First-principles data

Compound, Symmetry, Theory, Volume [A^3/atom], observed
Y5Pb3, No. 193, r²SCAN, 29.4, -
Ni3Sn4, C2/m, r2SCAN0, 17.2, volume = 17.86 Å³/atom (diffraction)